Simulation summary

Na2AgCuTe2 [P-6m2, hexagonal] by mBEEF => average volume per atom 25.3 Å^3/atom
niobium silicide Nb<sub>3</sub>Si<sub>2</sub> [P4/mbm] by DFT-PBEsol => average volume per atom 15.6 Å^3/atom
AuNi [Pm-3m] by DFT (LDA) => average volume per atom 13.3 Å^3/atom
Ni2AuIn [P4/mmm] by DFT-PBEsol => average volume per atom 14.1 Å^3/atom
InSbS<sub>4</sub> [I-4] by SCAN => average volume per atom 28.3 Å^3/atom
intermetallic Ti<sub>3</sub>WAl<sub>4</sub> [C2] by BEEF-vdW => average volume per atom 15.9 Å^3/atom
intermetallic VIrCo [P6<sub>3</sub>/mmc], biaxial ε<sub>∥</sub> = -0.75%, (0001) plane by MACE-MPA-0 (machine-learned potential) => average volume per atom 12.4 Å^3/atom
InLi2RbBr4Cl2 [P-1, triclinic] by DFT-r2SCAN => average volume per atom 31.2 Å^3/atom
intermetallic Rh<sub>5</sub>Zn [P4/mmm], biaxial ε<sub>∥</sub> = +1.6%, (001) plane by mBEEF => average volume per atom 13.7 Å^3/atom
sodium strontium lanthanum selenide NaSr<sub>2</sub>LaSe<sub>4</sub> [P2/m] by PET-OMAD-S (machine-learned potential) => average volume per atom 28.8 Å^3/atom
intermetallic HgHfPd [P4/nmm] by SevenNet-l3i5 (machine-learned potential) => average volume per atom 20.0 Å^3/atom
lanthanum osmium aluminum boride LaOs<sub>2</sub>Al<sub>2</sub>B [P4/mmm] by DFT-PBEsol => average volume per atom 16.5 Å^3/atom
intermetallic AuPt<sub>2</sub>Zn [I-4m2] by vdW-DF3-opt1 => average volume per atom 15.3 Å^3/atom
ilmenite-type MnSnO<sub>3</sub> [R-3] by r2SCAN+rVV10 (remark: not the ground state) => average volume per atom 11.9 Å^3/atom; vs measured: volume 12.02 Å³/atom (diffraction)
CsCl-type FeSi, biaxial ε<sub>∥</sub> = +1%, (111) plane by rev-vdW-DF2 => average volume per atom 10.5 Å^3/atom
AlBAsSb [Pmm2], +1.5% uniaxial strain along [001] by BEEF-vdW => average volume per atom 21.6 Å^3/atom
strontium iridium platinum nitride Sr<sub>2</sub>IrPtN<sub>2</sub> [Pmmm] by MACE-MPA-0 (machine-learned potential) => average volume per atom 19.0 Å^3/atom
barium lithium phosphide BaLiP [P6<sub>3</sub>/mmc] by DFT-HSE06 => average volume per atom 25.4 Å^3/atom
Ge<sub>3</sub>Si [P3m1] by WC => average volume per atom 22.2 Å^3/atom
In3GaN2As2 [Cm], -0.5% biaxial strain in the (010) plane by DFT-PBEsol => average volume per atom 19.5 Å^3/atom
indium gallium aluminum arsenide In<sub>2</sub>GaAl<sub>3</sub>As<sub>6</sub> [P-4m2] by DFT-PBEsol => average volume per atom 24.5 Å^3/atom
Al<sub>4</sub>PAs<sub>2</sub>Sb [R3m], +1% axial strain in the [0001] direction by DFT-PBEsol => average volume per atom 23.9 Å^3/atom
Sr2Ag3In [Cm], at 2 GPa by rev-vdW-DF2 => average volume per atom 25.6 Å^3/atom
Ca2MgN2 [C2/m], -0.5% biaxial strain in the (001) plane by r2SCAN+D3(BJ)-ATM => average volume per atom 17.0 Å^3/atom